1T-TiS2 [P-3m1], +1.2% shear strain between [1-100] and [11-20] by DFT-LDA (remark: without LO-TO splitting) -> highest phonon wavenumber at q = 0 (without LO–TO splitting) 385 cm-1
trigonal SrLaAg<sub>2</sub>As<sub>2</sub> [P-3m1] by DFT (PBEsol) -> elastic constant C<sub>33</sub> 73.65 GPa, elastic constant C<sub>44</sub> 33.99 GPa, isotropic Poisson ratio (VRH) 0.274, longitudinal wave velocity of the polycrystalline aggregate 4.048 km/s, speed of sound (shear waves, polycrystal) 2.259 km/s, Θ<sub>D</sub> (elastic) 261.0 K
trigonal CaAu<sub>2</sub>AgZn<sub>2</sub> [P-3m1], (0001) biaxial strain, ε<sub>∥</sub> = -3%, ε<sub>⊥</sub> = 0 by HSE06 hybrid DFT -> lowest q = 0 optical phonon frequency ν<sub>opt</sub> (minus sign if imaginary) 65.51 cm-1
monoclinic Ba<sub>2</sub>SrIn<sub>2</sub>As<sub>3</sub>P [Cm] by HSE06 hybrid DFT -> calculated band-gap energy 0.77 eV
La2ScRhZn2 [I4/mmm] by PET-MAD-S 1.6 (machine-learned potential) (remark: doubtful: the cell and its end members may not have kept one structure) -> excess enthalpy over a mechanical mixture of P4/mmm Sc<sub>3</sub>RhZn<sub>2</sub> and P4/mmm La<sub>3</sub>RhZn<sub>2</sub> 64.91 meV/atom
trigonal ordered Mg<sub>0.5</sub>Zn<sub>0.5</sub>S [P3m1], under biaxial strain of -1.2% in the (0001) plane by r2SCAN meta-GGA -> atomic volume 20.7 Å3/atom
rhombohedral Ge<sub>8</sub>S<sub>3</sub>SeTe<sub>4</sub> [R-3m] by PET-OMat-S (machine-learned potential) -> lowest q = 0 optical phonon frequency ν<sub>opt</sub> (minus sign if imaginary) -119.5 cm-1
monoclinic HfZr<sub>2</sub>Se<sub>3</sub>Te<sub>3</sub> [Cm] by DFT-LDA (remark: doubtful: it includes the strain energy of another functional's geometry) -> E<sub>form</sub> -1.11 eV per atom
rhombohedral InGaSSe [R3m], under biaxial strain of -2% in the (0001) plane by LDA (VWN) -> calculated minimum direct band gap 0.850 eV
trigonal Pd<sub>2</sub>Fe<sub>7</sub> [P-31m] by LAK -> near-Fermi-level density of states (DOS, window half-width ≈ 0.2 eV) 0.435 states/eV per atom, spin polarisation of the electronic states near the Fermi level -47.87 %, max. atomic spin moment m<sub>s</sub> 3.071 μ_B
hexagonal PbGe [P6<sub>3</sub>mc] by BLYP -> near-Fermi-level density of states (DOS, window half-width ≈ 0.2 eV) 0.143 states/eV per atom
orthorhombic Y<sub>2</sub>Ru<sub>2</sub>Ga [Immm] by r2SCAN meta-GGA -> lowest q = 0 optical phonon frequency ν<sub>opt</sub> (minus sign if imaginary) 95.33 cm-1
tetragonal NbMoRu [P4/nmm] by DFT (PBEsol) -> lowest q = 0 optical phonon frequency ν<sub>opt</sub> (minus sign if imaginary) 78.05 cm-1
tetragonal Li<sub>2</sub>MgZnAs<sub>2</sub> [P-4m2] by DFT (PBEsol) -> hole effective mass (harmonic mean over directions) 0.188 m0, G<sub>VRH</sub> 39.78 GPa, polycrystalline Young's modulus (Hill) 95.71 GPa, elastic constant C<sub>11</sub> 109.1 GPa, elastic constant C<sub>12</sub> 22.42 GPa
pyrite-type PtBi<sub>2</sub> by WC -> atomic volume 26.0 Å3/atom; vs lab value: volume 25.09 Å³/atom (diffraction)
trigonal SrMgCu<sub>2</sub>Zn<sub>2</sub> [P-3m1] by DFT (PBEsol) -> atomic volume 18.9 Å3/atom
tetragonal ZrRu<sub>2</sub>Ge [P4/mmm] by r2SCAN meta-GGA -> lowest q = 0 optical phonon frequency ν<sub>opt</sub> (minus sign if imaginary) 101.8 cm-1, mean coefficient of linear thermal expansion at T = 300 K 7.955 ×10⁻⁶ K⁻¹, average Grüneisen parameter at 300 K 2.042
trigonal SrPtWO<sub>6</sub> [P312] by DFT (PBEsol) -> static dielectric constant κ 13.5
monoclinic Sr<sub>4</sub>YSc<sub>7</sub>O<sub>16</sub> [Pm] by HSE06 hybrid DFT -> calculated minimum direct band gap 5.167 eV
tetragonal CaPd<sub>3</sub>B [P4mm] by HSE06 hybrid DFT -> lowest q = 0 optical phonon frequency ν<sub>opt</sub> (minus sign if imaginary) 105.5 cm-1
hexagonal ordered Ti<sub>0.75</sub>Zr<sub>0.25</sub> [P-6m2] by PET-OMat-S (machine-learned potential) -> E<sub>form</sub> 0.05 eV per atom
orthorhombic TaMoPtNi [Pmmm] by PET-OMat-S (machine-learned potential) -> E<sub>form</sub> -0.32 eV per atom
trigonal Sc<sub>3</sub>As<sub>2</sub>S [P-3m1] by MACE-MPA-0 (machine-learned potential) -> elastic constant C<sub>44</sub> 74.45 GPa, isotropic Poisson ratio (VRH) 0.211, longitudinal wave velocity of the polycrystalline aggregate 6.079 km/s, speed of sound (shear waves, polycrystal) 3.680 km/s, Θ<sub>D</sub> (elastic) 448.3 K
PbSeS [Ima2] by r2SCAN meta-GGA -> ω<sub>max</sub>(Γ) of the simulation cell 385.2 cm-1